Q: What does DFT-HSE06 give for the (10-10) surface of Mg6PtGa2 (space group P-62m) (6.7 Å film)?
A: The calculated VBM–CBM gap is 0.00 eV.

Task: estimate the r²SCAN+D3(BJ) result for ScInAl (space group P-6m2).
Answer: calculated VBM–CBM gap 0.00 eV

Q: What does r²SCAN+D3(BJ) give for Sr2SnI6 (space group C2/m)?
A: The calculated VBM–CBM gap is 2.64 eV.

Task: estimate the DFT-HSE06 result for a (10-10) thin film of Y3PdAl3Si2 (roughly 12 angstroms thick, using the ordered phase's crystallographic axes).
Answer: calculated VBM–CBM gap 0.00 eV

In experiments on GeO2 (rutile, P42/mnm), the band gap is 4.68 eV.
Task: estimate the DFT-HSE06 result for GeO2 (space group Pna21).
Answer: calculated VBM–CBM gap 5.67 eV

As measured, bulk CaGe3 (I4/mmm) has a band gap of 0 eV (a metal, no gap).
Q: What does vdW-DF3-opt1 give for the (100) face of CaGe3 (space group I4/mmm) (7.6 Å thick film)?
A: The calculated VBM–CBM gap is 0.00 eV.

Q: What does HISS give for the (100) face of V3W2Mo3 (space group Immm) (7.7 Å thick film)?
A: The calculated VBM–CBM gap is 0.00 eV.

Task: estimate the DFT-HSE06 result for the (110) surface of W5Mo4 (space group I4/mmm) (13.3 Å film).
Answer: calculated VBM–CBM gap 0.00 eV